First-principles data

[r²SCAN+rVV10] Mo1 Pt1 S6 Sn1 [No. 156]: length of lattice vector a = 3.497 Å, lattice constant c = 17.01 Å, ρ = 5.548 g/cc, mean nearest-neighbour distance = 2.457 Å
[r²SCAN] Ti3NbFe [C2/m], at 6 GPa: length of lattice vector a = 15.54 Å, b = 2.963 Å, lattice constant c = 6.654 Å, ρ = 6.495 g/cc, mean nearest-neighbour distance = 2.570 Å, shortest bond length from Fe to its first coordination sphere = 2.500 Å
[r²SCAN+D3(BJ)] C10H8Br2Cl2N2Pd [No. 2], at 2 GPa: length of lattice vector a = 4.723 Å, b = 7.269 Å, lattice constant c = 8.963 Å, ρ = 2.751 g/cc, mean nearest-neighbour distance = 1.324 Å, shortest bond length from H to its first coordination sphere = 1.076 Å; vs measured: C10H8Br2Cl2N2Pd (P-1): a = 5.465, b = 6.96, c = 9.592 Å (150 K, X-ray diffraction, on the paper's own axes)
[GGA-PBEsol] Cs2FeF6 [P-3m1], no spin: length of lattice vector a = 6.037 Å, lattice constant c = 4.973 Å, ρ = 4.609 g/cc, mean nearest-neighbour distance = 2.093 Å